DFT results

* Pd3Rb2Se4 (#70): DFT-r2SCAN volume 27.4 Å³ per atom
* HfZrTi2Si8 (Cm): r2SCAN+D3(BJ)-ATM density of states within about 0.4 eV of the Fermi level 0.253 states/eV per atom
* LuZrAu4 (C2/m), (100) surface, 13.3 Å film: DFT-PBE density of states at the Fermi level 0.580 states/eV per atom
* CuLiHBr (#160): optB88-vdW calculated band gap 2.31 eV
* silver perrhenate (AgReO4) (#88): SevenNet-0 (machine-learned potential) volume 15.0 Å³ per atom [experiment: volume = 14.18 Å³/atom (297 K, diffraction)]
* TiZrSe4 (#10), ultrathin sheet, number of layers: 1: PBE+D3(BJ) work function 5.25 eV
* zirconium titanate (ZrTiO4) (#13), (001) surface plane, 10.2 Å thick film: SevenNet-0 (machine-learned potential) surface energy 0.93 J/m²
* SnSb2Te4 (#166), ultrathin sheet, number of layers: 1: HSEsol ionization potential 5.15 eV
* Cd3SSeTe(100) slab (#44), 8.9 Å thick film: revTPSS (remark: doubtful: it includes the strain energy of another functional's geometry) surface energy 0.25 J/m²
* gold (Au), (111) thin film, slab thickness of about 12 Å: vdW-DF-cx calculated band gap 0.00 eV
* VGaSr2O6 (#225): HSEsol calculated widest gap near the Fermi level 2.702 eV, calculated gap between filled and empty levels 2.702 eV
* AlZr2P (#31): DFT-r2SCAN (remark: doubtful: it includes the strain energy of another functional's geometry) energy of formation -0.97 eV per atom
* Ag3Li3Cl5Br (#156), Au_Ag (site 1 of 3), 1 of 9 replaced: DFT-PBEsol lattice constant a 3.706 Å, lattice constant c 18.93 Å, mean distance from the doped site to its 6 nearest neighbours 2.772 Å, change in volume per atom -0.116 %
* Ni3Sn-type Rh3Mo: PW91 density of states within about 0.4 eV of the Fermi level 0.840 states/eV per atom
* CoRh(11-20) slab (#166), 5.2 Å thick film: DFT-PBEsol mean distance to the nearest neighbour 2.447 Å, distance between the film's outermost nuclei 3.831 Å, shortest distance between two atoms 2.413 Å
* Cd4SeS2Te (#6): mBJ hole mass (harmonic mean over directions) 0.423 m_e
* PtIrGe2(010) slab (#26), 6.3 Å thick film: DFT-PBE mean distance to the nearest neighbour 2.440 Å, distance between the film's outermost nuclei 4.751 Å, shortest distance between two atoms 2.430 Å
* Al4GaP2Sb3 (#160): DFT-PBEsol (remark: without LO-TO splitting) top optical phonon 424 cm⁻¹
* WMo4 (Fmmm), (010) surface, 6.7 Å film: DFT-PBE (remark: doubtful: it includes the strain energy of another functional's geometry) surface energy 2.96 J/m²
* half-Heusler IrMnSb (F-43m), neutral Ir-on-Mn antisite, 24-atom cell: RPBE density of states within about 0.4 eV of the Fermi level 0.481 states/eV per atom, spin polarisation near the Fermi level 40.66 %, net spin moment of the cell 24.6 μB, largest spin moment on one atom 3.474 μB
* Si2GeN4(010) slab (#11), 7.4 Å thick film: revPBE+D3(BJ) (remark: doubtful: it includes the strain energy of another functional's geometry) surface energy 2.84 J/m²
* SnGeTe3Se, ultrathin sheet: r2SCAN+D3(BJ) (remark: doubtful: it includes the strain energy of another functional's geometry) energy of mixing from SnGeSe4 and SnGeTe4 as such sheets 24.14 meV/atom
* titanium trichloride (TiCl3), Hg_Ti in a sheet, 1 of 8 replaced: DFT-PBE ionization potential 5.41 eV
* zirconium ditelluride (ZrTe2) (#12): r2SCAN+rVV10 calculated band gap 0.00 eV
* zinc blende silicon carbide(110) slab, slab thickness 4.7 Å, H-passivated: DFT-PBE ionization potential 5.24 eV
* TiSi2-type titanium digermanide(100) slab, 5.0 Å thick film: optB88-vdW density of states within about 0.2 eV of the Fermi level 0.734 states/eV per atom
* rock-salt MgS (Fm-3m): LAK calculated widest gap near the Fermi level 3.710 eV, calculated gap between filled and empty levels 3.710 eV
* GeSb2Se2Te2, neutral Te_Se (3-fold site) in a sheet, 28-atom simulation cell: DFT-PBEsol (remark: doubtful) ionization potential 5.51 eV
* Ag4Te3 (#166): DFT-r2SCAN density of states within about 0.2 eV of the Fermi level 0.589 states/eV per atom
* In4Te2SeS (#156), As_Se, 1 of 4 replaced: optB86b-vdW (remark: doubtful: the moment doesn't fit the electron count, so bands are partly filled on this k-mesh) calculated gap between filled and empty levels 0.000 eV
* ZrSn2SiO8 (Cm): DFT-PBE (remark: doubtful: the cell and its end members may not have kept one structure) energy of mixing from ZrSi3O8 and ZrSn3O8 in the Fmm2 structure 8.226 meV/atom
* cubic gallium phosphide, neutral Ga_i, 32-atom simulation cell, Ga-rich chemical potentials: DFT-PBE (remark: doubtful: it includes the strain energy of another functional's geometry) defect formation energy 4.21 eV